First-principles data

* Fr2NbBr6 [Fm-3m, #225]: DFT (PBEsol) volume 34.6 Å³ per atom
* Rb2InBiI6 [R3]: DFT (LDA) volume 44.4 Å³ per atom
* La4Pd3PtP2As2O4 [Fmm2, #42]: DFT (r2SCAN) volume 18.3 Å³ per atom
* Li3AcBi2 [P-3m1]: DFT (PBEsol) volume 25.1 Å³ per atom
* BaSrZrTaO6 [F-43m, #216]: SG4 volume 13.8 Å³ per atom
* ZrSc5Fe4Cu2 [I4/mmm]: DFT (PBEsol) volume 15.3 Å³ per atom
* CoPtIr2Ge2Si6 [Pm, #6]: hybrid DFT (HSE06) volume 15.1 Å³ per atom
* Cs4Co2SeS3F2 [Cm, #8]: PET-OMat-S (machine-learned potential) volume 23.3 Å³ per atom
* Bi5SbTe9 [Cm, #8]: r2SCAN+D3(BJ) volume 34.8 Å³ per atom
* RbTe [P-62m, #189]: DFT (PBEsol) volume 44.8 Å³ per atom
* AgHg3SbO6 [R-3c, #167]: DFT (r2SCAN) volume 15.4 Å³ per atom [expt.: volume = 15.32 Å³/atom (293 K, diffraction)]
* Cd4FeOTeSe3 [P1]: SevenNet-l3i5 (machine-learned potential) volume 26.4 Å³ per atom